Computed values

Within DFT (PBEsol), Bi substituting for Se (site 1 of 4) in Zn3Se2Te [P3m1] (1 in 16) is found to have a calculated widest gap near the Fermi level of 0.293 eV and a calculated gap between filled and empty levels of 0.000 eV.

Within MACE-MPA-0 (machine-learned potential), BaIrGaO6 [P312] is found to have a volume of 15.6 Å³ per atom.

A (010) slab of AgCuNiSn [P21/m] (film thickness 8.6 Å) was studied in hybrid DFT (HSE06), where its calculated band gap equals 0.00 eV.

A Si-on-Ge substitution in wurtz-stannite Ag2CdGeS4 (1 of 4 replaced) was studied in hybrid DFT (HSE06), where its lattice constant a equals 7.798 Å, its lattice constant b equals 7.123 Å, its lattice constant c equals 6.649 Å, its mean distance from the doped site to its 4 nearest neighbours equals 2.139 Å and its change in volume per atom equals -0.841 %.

Within DFT (PBEsol), Cs2SnCl6 [P-3m1] is found to have a volume of 30.6 Å³ per atom. Experiment gives Cs2SnCl6 (Fm-3m) a volume of 30.77 Å³/atom (diffraction).

Within DFT (PBEsol), Nb2IrPd [P4/mmm] is found to have an elastic Debye temperature of 377.6 K.

Within WC, a neutral Hf interstitial in SrHfO3 [R-3] (30-atom cell, from the pure elements) (remark: doubtful: it includes the strain energy of another functional's geometry) is found to have a defect formation energy of 3.50 eV.

A W-on-Sc substitution in ScS [P63/mmc] (1 of 16 replaced) was studied in r2SCAN+rVV10, where its substitution energy equals 5.33 eV.